Calculated properties

Y3ScAg6 (Amm2) was studied in AM05 (remark: doubtful: it includes the strain energy of another functional's geometry), where its alloy formation enthalpy from the I4/mmm parent compounds Sc$_2$Ag$_3$ and Y$_2$Ag$_3$ equals 9.752 meV per atom. tetragonal FrTl$_2$TaO$_4$ (I$\bar{4}$2m, No. 121) was studied in DFT-r2SCAN, where its hole effective mass (harmonic mean over directions) equals 0.820 m_0. LuTaSe4 (P2/c) (-2% uniaxial strain along [010]) was studied in DFT-HSE06, where its V/N equals 24.3 Å3/atom. Within DFT (LDA), monoclinic Cu$_2$HgSiSe$_2$Te$_2$ (C2, No. 5) (remark: doubtful: differences from other cells or methods may come from unequal k-meshes, smearings or other settings) is found to have a lowest zone-center optical phonon frequency (negative if imaginary) of 38.49 cm⁻¹. Within DFT-HSE06, TaZnGe2 (P4/nmm) is found to have a calculated E$_{gap}$ of 0.00 eV. hexagonal BaAg$_5$ (P6/mmm, No. 191) was studied in DFT-r2SCAN, where its lattice parameter a equals 5.870 Å, its c equals 4.567 Å, its density ρ equals 8.245 g/cc and its mean nearest-neighbour distance equals 2.934 Å. When it is measured, a = 5.72, c = 4.645 Å (diffraction). monoclinic Au$_4$PdIn (C2/m, No. 12) was studied in r2SCAN+SOC, where its formation energy per atom equals -0.18 eV/atom. Within PET-MAD-S 1.6 (machine-learned potential), monoclinic Mg$_3$Hg$_3$Se$_2$S$_4$ (Cm, No. 8) is found to have a V/N of 25.6 Å3/atom. tetragonal Ca$_8$CdPd$_3$ (P422, No. 89) was studied in DFT-PBEsol (remark: without LO-TO splitting), where its top zone-centre optical mode equals 211 cm⁻¹. Be2ZnHgSe4 (I-4) was studied in DFT-HSE06, where its calculated lowest direct band-gap energy E$_{dir}$ equals 2.567 eV. Within sX-LDA, NbMoSeTe3 (P3m1) is found to have a largest local magnetic moment (spin contribution) of 0.767 μ_B. Within DFT-PBEsol, orthorhombic GaIn$_4$P$_2$As$_3$ (Imm2, No. 44) ((001) biaxial strain, ε$_∥$ = +3%, ε$_⊥$ = 0) is found to have a lowest zone-center optical phonon frequency (negative if imaginary) of 46.16 cm⁻¹. Within MS1, Mo6RuNi (Pm-3) is found to have a D(E) averaged from about 0.2 eV below to about 0.2 eV above E$_F$ of 1.183 states/eV per atom. Within DFT-HSE06, cubic CoMn$_7$ (Fm$\bar{3}$m, No. 225) is found to have a D(E) averaged from about 0.2 eV below to about 0.2 eV above E$_F$ of 0.526 states/eV per atom, a spin polarization P close to the Fermi level of -57.38 % and a largest local magnetic moment (spin contribution) of 4.249 μ_B. Within DFT-PBEsol, hexagonal TaSnSe$_2$ (P$\bar{6}$m2, No. 187) is found to have a V/N of 22.9 Å3/atom. cubic CsInH$_4$ (F$\bar{4}$3m, No. 216) was studied in DFT (LDA), where its formation energy per atom equals -0.16 eV/atom.